crystal  symmetry  method  remark  result  measured
zinc hexathiohypodiphosphate (Zn2P2S6)  C2/m, monoclinic  BEEF-vdW  -  lattice parameter a 6.053 Å; b 10.469 Å; length of lattice vector c 7.175 Å; lattice angle β 106.46 deg  a = 5.98, b = 10.347, c = 6.806 Å (295 K, powder XRD, on the paper's own axes)
spinel manganese thiochromite  Fd-3m, cubic  r²SCAN+D3  D3 may have made this false  lattice parameter a 10.041 Å  a = 10.06 Å (spinel)